First-principles data

compound; symmetry; case; functional; remark; result; experiment
Mn2Fe5Al; I4/mmm; vacancy: Fe1; two-component LDA, unrelaxed; -; positron lifetime with Fe1 missing 170 ps; -
MgPd8H6; P-1; -; r²SCAN; -; "volumetric mass density 9.43 g cm⁻³; formation energy with respect to competing phases 33 meV per atom; crystal binding energy relative to isolated atoms 3.43 eV/atom; density of states at the Fermi level 0.26 per eV per atom"; -
Nb3Mo7; C2/m; -; r2SCAN+rVV10; -; E_form -0.1 eV/atom; -
Mn2Pd3(105) surface; I4/mmm; slab: large; r²SCAN; -; meta-GGA (r2SCAN) adsorption energy for *S -1.75 eV; -
Zn3TeSe2; Cc; P interstitial; the study of a defect in HSE06 (with r2SCAN+rVV10's lattice and size correction); -; "HSE06 donor charge transition level below the conduction band minimum 1.17 eV; HSE06 acceptor ionisation energy of the defect, measured from the top of the valence band 1.43 eV; deepest defect level from the nearest band edge (HSE06) 1.10 eV"; -
SrS2; I4/mcm; -; r2SCAN+rVV10; -; "smallest principal value of the conduction-band effective mass tensor 0.43 mₑ; electron effective mass in the heaviest direction 1.73 mₑ; vertical energy gap from the conduction band edge to the next band up 0.73 eV; minimum energy separation to the next conduction band for states near the CBM 0.55 eV; energy separation between the CBM and the opposite-spin conduction band edge 0.00 eV; minimum eigenvalue of the hole effective-mass tensor 0.39 mₑ"; -
Zr3RhS(010) surface; Cmcm; -; r²SCAN; -; work function Φ 4.1 eV; -
Zr4GeTe5; C2/m; -; r2SCAN+rVV10; -; compression modulus 40 GPa; -
Ta2V3Ge; P63/mmc; -; r²SCAN; -; volume 15 A^3/atom; -
W2Ir3B5; Imm2; -; r²SCAN; -; calculated E_g 0.0 eV; -
Zn2GaV3O11; P-1; -; r²SCAN; -; total magnetic moment per atom 0.0 μ_B/atom; -
Sc4ZrN4; I4/m; -; r2SCAN+rVV10; -; volume 13 A^3/atom; -
MnBe2Si; R3m; (11-23) surface; r²SCAN; -; surface energy 1.4 J m⁻²; -
AlB2-type ScB2; P6/mmm; -; r²SCAN; -; "G-modulus 204 GPa; E 455 GPa"; Young's modulus 480 GPa (experiment quoted from Levchenko et al.)
Pb5Zr4TiO15(010) surface; Cm; -; r²SCAN; -; surface energy 1.2 J m⁻²; -
wurtzite CdS(21-30) surface; -; -; r2SCAN+rVV10; -; surface energy 0.6 J m⁻²; -
Ti4BC3; Pm-3m; -; r²SCAN; -; volume 10 A^3/atom; -
Co9S8; Fm-3m; -; r²SCAN; -; "volumetric mass density 5.69 g cm⁻³; crystal binding energy relative to isolated atoms 4.32 eV/atom; density of states at the Fermi level 0.298 per eV per atom"; density 5.321 g/cm³ (pycnometry), cohesive energy 4.23 eV per atom
BaGa2Se4(010) surface; Cccm; -; r²SCAN; -; surface energy 0.4 J m⁻²; -
Sc2Se2S; C2/m; -; r2SCAN+rVV10; -; total magnetic moment per atom 0.0 μ_B/atom; -
rhombohedral Bi2Se3; R-3m; -; r2SCAN+D4; -; "interlayer sliding barrier 2.08 meV/Å²; interlayer sliding barrier (at the harder gap if there are two) 2.08 meV/Å²"; -
Ti2SiN; P63/mmc; -; PBEsol; -; E_form -1.4 eV/atom; -
Mn9Co4Ga11(20-1) surface; C2/m; -; r²SCAN; perhaps lowered by a distortion; surface energy 1.3 J m⁻²; -
ZnFe2O4; Imma; -; r2SCAN+U; -; compression modulus 192 GPa; ZnFe2O4 (franklinite, Fd-3m): bulk modulus 182.4 GPa (single crystal, adiabatic, synthetic crystal, ultrasonic)